Simulation summary

[DFT-r2SCAN] hcp Y (P63/mmc), (10-10) surface, 12.5 Å film: vacuum work function = 3.43 eV [experiment: Y (P63/mmc): work function 3.1 eV (photoelectric measurement)]
[DFT (LDA)] hafnium ditelluride (HfTe2) (P-3m1), atomically thin sheet, 1L: vacuum work function = 4.99 eV
[DFT-PBE] Li2PtSb (F-43m), (110) surface, 13.5 Å film: vacuum work function = 4.04 eV
[DFT-PBEsol] InSe (Pnnm), (010) surface, 11.1 Å film: vacuum work function = 4.24 eV [experiment: InSe (R3m): work function 4.5 eV ((001) face, XPS secondary-electron cutoff)]
[DFT-PBE] Mg4GaBi (R-3m), (11-20) surface, 7.0 Å film: vacuum work function = 3.49 eV
[DFT (LDA)] HgBa (Pm-3m), (110) surface, 17.3 Å slab: vacuum work function = 2.81 eV
[DFT-PBEsol] Ta3CN2 (Amm2), (010) surface, 18.5 Å film: vacuum work function = 4.52 eV
[AM05] tungsten phosphide (WP), thin (100)-oriented layer, around 9 angstroms thick, outermost phosphorus swapped out for antimony: vacuum work function = 4.67 eV